DFT results

Formula & Symmetry & Case & Functional & Remark & Result & experiment \\
\hline
cubic perovskite yttrium orthoaluminate & - & - & PBEsol & - & mean atomic volume 10 Å³/atom & YAlO3 (P63/mmc): volume = 12.34 Å³/atom (diffraction) \\
LiAgF2 & Pmn21 & (100) surface, 9.4 Å film & HSEsol & - & ionization potential (IP) 7.4 eV & - \\
cubic boron arsenide & - & (110) surface, 15.3 Å film & RPBE & - & ionization potential (IP) 5.0 eV & - \\
TaTiSiGe & Pmmn & (100) surface, 5.4 Å film & r²SCAN & - & D(E) averaged from about 0.2 eV below to about 0.2 eV above E$_F$ 0.745 states/eV per atom & - \\
Ti$_3$WC$_4$ & R$\bar{3}$m & Mo dopant on a Ti site ($\mathrm{Mo_{Ti}}$) (site 2 of 2), 1 in 12 & r²SCAN & - & D(E) averaged from about 0.4 eV below to about 0.4 eV above E$_F$ 0.309 states/eV per atom & - \\
MoReWS$_6$ & - & 2D form & PBEsol & doubtful: the cell and its end members may not have kept one structure & ΔE$_{mix}$ vs. isostructural 2D WMo$_2$S$_6$ and 2D WRe$_2$S$_6$ 3.436 meV atom⁻¹ & - \\
SnSSe & C2/m & sheet, 2 layers & PET-MAD-S 1.6+D3(BJ) (machine-learned potential) & - & cleavage energy E$_{cl}$ 0.3 J/m2 & - \\
PdHf$_2$ & I4/mmm & Zr dopant on a Hf site ($\mathrm{Zr_{Hf}}$), 10% Zr & r²SCAN & doubtful & D(E) averaged from about 0.4 eV below to about 0.4 eV above E$_F$ 0.626 states/eV per atom & - \\
Pd2GeSi & P21/m & - & r²SCAN & - & D(E) averaged from about 0.2 eV below to about 0.2 eV above E$_F$ 0.270 states/eV per atom & - \\
iron monoboride (FeB) & - & (001) slab, about 7 Å thick, with Al for the outermost B & RPBE & - & magnetization M 0.6 Bohr magnetons per atom & - \\
ordered Sc$_{0.75}$In$_{0.25}$N & Pm$\bar{3}$m & - & PET-OMat-S (machine-learned potential) & - & mean atomic volume 12 Å³/atom & - \\
Zr3Mn2Ga6 & Pmmn & Ge substituting for Ga (9-fold site), 8.33% Ge & PBEsol & - & cell parameter a 5.325 Å; lattice parameter b 8.661 Å; unit-cell parameter c 7.624 Å; average distance from the impurity site to the 9 nearest atoms 2.722 Å; volume change per atom -0.108 % & - \\